According to GGA-PBE, W2MoGeSi5 [No. 8] (-1% uniaxial strain along [010]) (remark: doubtful) has a DOS within ~0.2 eV of EF of 0.106 states/eV per atom. According to LAK, cubic perovskite SrZrO3 (at 5 GPa) has an electron band mass of 0.52 m_e. At the revTPSS level, Sr2BiNbO6 [Pmm2] (remark: doubtful) shows an orientationally averaged effective hole mass (harmonic average) of 1.123 m_e. At the GGA-PBEsol level, vacancy-ordered double perovskite Rb2PtBr6 (on the lattice of K2PtBr6) (remark: doubtful) shows an orientationally averaged effective hole mass (harmonic average) of 0.949 m_e. At the PBE+U level, Gd3Nd2Sb3 [No. 193] shows a formation enthalpy of -0.9 eV atom⁻¹. According to MACE-MPA-0 (machine-learned potential), Li4TeO5 [No. 2] (-4.5% biaxial strain in the (010) plane, other dimensions held) has a ΔE vs. the undeformed cell of 31.14 meV per atom and a mean in-plane stress σ∥ (positive = tensile) of -13.11 GPa. According to r2SCAN+D3(BJ), CsCaBr3 [No. 221] (on the lattice of CsPbBr3) has a calculated band gap Eg of 4.9 eV. At the GGA-PBEsol level, Li2HfO3 [No. 12] (+3% biaxial strain in the (001) plane, other dimensions held) shows a ΔE vs. the undeformed cell of 19.25 meV per atom and a mean in-plane stress σ∥ (positive = tensile) of 8.860 GPa. According to PET-OMat-S (machine-learned potential), CoSb6Se2 [No. 189] has a formation enthalpy of 0.2 eV atom⁻¹. According to r2SCAN0, Na6SiWO8 [No. 3] has a calculated band gap Eg of 5.6 eV. According to WC, BiAlO3 [No. 25] (at 12 GPa) has a DOS within ~0.2 eV of EF of 0.365 states/eV per atom. At the GGA-PBE level, 4H-Si [No. 194] (+1% biaxial strain in the (11-20) plane) shows an orientationally averaged effective hole mass (harmonic average) of 0.276 m_e, a ΔE vs. the undeformed cell of 2.492 meV per atom and a mean in-plane stress σ∥ (positive = tensile) of 1.993 GPa. Experiment gives unstrained Si (Fd-3m) a hole mass of 0.56 m_e (single value). According to HSE06@PBE, PbCd2F6 [No. 139] (+3% biaxial strain in the (001) plane) has a calculated band gap Eg of 3.8 eV. At the PBE+D3(BJ) level, CdHgBr4 [C2/m] (on the lattice of CdHgCl4) shows a mean NN distance of 2.748 angstrom and an average Br-site bond length (3 nearest neighbors) of 2.761 angstrom. At the GGA-PBE level, NaSc2CuO4 [C2/m] shows an average volume per atom of 13 Å³ per atom. According to GGA-PBE, InCu2 [No. 191] has an average volume per atom of 16 Å³ per atom. At the DFT-LDA level, MgZn2Se3 [No. 156] shows an electron band mass of 0.10 m_e. According to GGA-PBEsol, CuAu-ordered GaAlN2 (-3% uniaxial strain along [001]) has a lowest zone-center optical phonon frequency (negative if imaginary) of 258.5 cm-1 and an average high-frequency dielectric constant of 5.200. Experiment gives Al0.5Ga0.5N (alloy, P63mc) an electronic permittivity of 4.4 (film, in the basal plane, infrared ellipsometry). According to HSE06@PBE, SnZnSSe [No. 156] has a calculated band gap Eg of 1.2 eV. According to PET-OMat-S+D3(BJ) (machine-learned potential), Mo4Se3S5 [No. 8] (-3.6% biaxial strain in the (100) plane) has a ΔE vs. the undeformed cell of 37.50 meV per atom and a mean in-plane stress σ∥ (positive = tensile) of -9.565 GPa. According to r²SCAN, CoAg [No. 166] (+2.25% uniaxial strain along [0001]) has a DOS within ~0.2 eV of EF of 0.495 states/eV per atom, a ⟨vF⟩ of 5.720 10⁵ m/s, a near-EF spin polarization of -49.76 % and a largest local spin magnetic moment μ_spin of 2.032 μB. At the PET-OMAD-S (machine-learned potential) level, K2TiAs2 [No. 72] shows a formation enthalpy of -0.6 eV atom⁻¹. At the revPBE level, NbNi3 [No. 139] (at 6 GPa) shows a DOS within ~0.2 eV of EF of 0.406 states/eV per atom and a ⟨vF⟩ of 4.123 10⁵ m/s. At the r2SCAN+D3(BJ) level, Ga2TeSe [No. 156] shows an electron band mass of 0.12 m_e. According to GGA-PBEsol, InC [No. 225] has an average volume per atom of 14 Å³ per atom. At the MS2 level, Fe7PtPd6 [No. 123] shows a net spin moment of 1.7 μB/atom. At the GGA-PBEsol level, SrCl2 [Pnnm] shows a lowest zone-center optical phonon frequency (negative if imaginary) of 28.29 cm-1. According to GFN1-xTB (tight binding), a sheet of PtSe2 (+2% biaxial strain in its plane) has a ΔE vs. the undeformed cell of 6.937 meV per atom and a mean normal membrane stress (tension positive) of 1.345 N/m. At the GGA-PBE level, HfZrS4 [P-4m2] shows a lowest zone-center optical phonon frequency (negative if imaginary) of -65.43 cm-1. According to r2SCAN+D3(BJ), Hg2ClI [I4mm] (+1% uniaxial strain along [110]) has a ΔE vs. the undeformed cell of 0.216 meV per atom and a σ (uniaxial, tension positive) of 0.289 GPa. According to GGA-PBE, Fe4AsP [No. 99] has a formation enthalpy of -0.2 eV atom⁻¹. According to GGA-PBE, Zr2Nb4C3N3 [No. 156] (+2.4% biaxial strain in the (10-10) plane) has a DOS within ~0.4 eV of EF of 0.326 states/eV per atom, a ΔE vs. the undeformed cell of 22.27 meV per atom and a mean in-plane stress σ∥ (positive = tensile) of 12.77 GPa.